[r²SCAN+D3(BJ)] tetragonal SnCs2ClI5 [I4mm, tetragonal], under 1 GPa: theoretical E_gap = 0.41 eV
[PET-OMat-S (machine-learned potential)] orthorhombic Al9Nb2TaTi4 [Pmmm, orthorhombic]: frequency of the lowest Γ-point optical mode (negative values denote imaginary frequencies) = 78.89 cm-1
[PBE] monoclinic TiBaO2S [Pm, monoclinic], -2.4% strain along the [010] axis, no transverse cell relaxation (remark: doubtful): CBM effective mass = 1.13 m_e
[PBE+D3(BJ)] rock-salt lanthanum arsenide (remark: doubtful): density of states N(E) averaged over approximately EF ± 0.2 eV = 0.117 states/eV per atom
[AM05] Cr2MoO9 [P4/mmm], at 2.5 GPa: cell volume per atom = 12.2 A^3/atom
[r²SCAN] B2 nickel monoaluminide [Pm-3m, cubic]: density of states N(E) averaged over approximately EF ± 0.2 eV = 0.404 states/eV per atom, average band velocity magnitude at EF = 7.156 10⁵ m/s
[PBEsol] trigonal Pb2CGe [P3m1, trigonal] (remark: without LO-TO splitting): highest-frequency Γ mode without LO–TO splitting = 472 cm-1
[Stillinger-Weber (force field)] monoclinic Cd4SSeTe2 [Pm, monoclinic]: incompressibility = 48 GPa
[PBEsol] MgScTe2I [I-4m2]: CBM effective mass = 0.64 m_e
[AM05] thortveitite-type manganese pyrophosphate, (100) in-plane biaxial strain of -1%: cell volume per atom = 11.2 A^3/atom; vs expt.: unstrained Mn2P2O7 (C2/m): volume 11.45 Å³/atom (diffraction)
[PBEsol] trigonal RuTaCN [P3m1, trigonal]: density of states N(E) averaged over approximately EF ± 0.2 eV = 0.615 states/eV per atom, average band velocity magnitude at EF = 3.097 10⁵ m/s
[PBE] cubic ZnCNi3 [Pm-3m, cubic]: volumetric mass density = 7.862 g/cm³, average nearest-neighbor distance ⟨dNN⟩ = 2.041 Å, lattice constant a = 3.769 Å, average of the 12 shortest interatomic distances from the Zn site = 2.665 Å